Simulation summary

With MACE-MPA-0 (machine-learned potential), we obtain for BiAg5Ba2S6 in No. 12 a shear modulus (Hill average) of 19.57 GPa, a Young's modulus (Hill average) of 52.18 GPa and a Poisson's ratio (Hill average) of 0.333.
With HSE12s, we obtain for GaAlIn2Se4 in No. 1 a hole mass (harmonic mean over directions) of 0.286 m_e.
With HSE, we obtain for neutral interstitial Pd in PdLuAs in No. 157 (simulation box of 27 atoms) a calculated gap between filled and empty levels of 0.000 eV.
When undoped TaKO3 (Pm-3m) is measured, the band gap is 3.5 eV (powder, diffuse reflectance). With r2SCAN+rVV10, we obtain for a neutral Ta vacancy (6-fold site) in TaKO3 in No. 15 (simulation box of 40 atoms) a calculated widest gap near the Fermi level of 3.870 eV and a calculated gap between filled and empty levels of 0.087 eV.
Calculations on Te4As3PS2 in No. 8 with rVV10 yield a mean electron effective mass of 0.11 electron masses.
Calculations on a neutral Ni vacancy in Ni4RhTa in No. 216 (relative to the pure elements, supercell of 24 atoms) with r²SCAN yield a formation energy of 1.6 eV.
With r2SCAN+rVV10, we obtain for an Al2CoMn2B2(1 0 0) slab in No. 65 (d_slab = 4.3 Å) a net magnetic moment of 1.0 μB per atom.
Calculations on an Al5As3Sb2(0 1 0) slab in No. 8 (d_slab = 8.3 Å) with HSE yield a mean distance to the nearest neighbour of 2.479 Å, a distance between the film's outermost nuclei of 7.021 Å and a shortest distance between two atoms of 2.422 Å.
With HSE, we obtain for a neutral Ru vacancy in Al3RuTa2 in No. 194 (relative to the pure elements, supercell of 36 atoms) (remark: doubtful: it includes the strain energy of another functional's geometry) a formation energy of 2.8 eV.
With r²SCAN, we obtain for a (100) slab of MnWTa2 (thickness ≈ 9 Å, indexed as {110} in the underlying cubic cell, Cu substituted for the outermost Mn) a work function of 4.7 eV.
Calculations on Sn3Hf5 in No. 193 with OFR2 yield a density of states within about 0.4 eV of the Fermi level of 0.597 states/eV per atom.
Calculations on AlCr3Mn2S8 in No. 166 with rev-vdW-DF2+U yield a largest spin moment on one atom of 4.476 μB.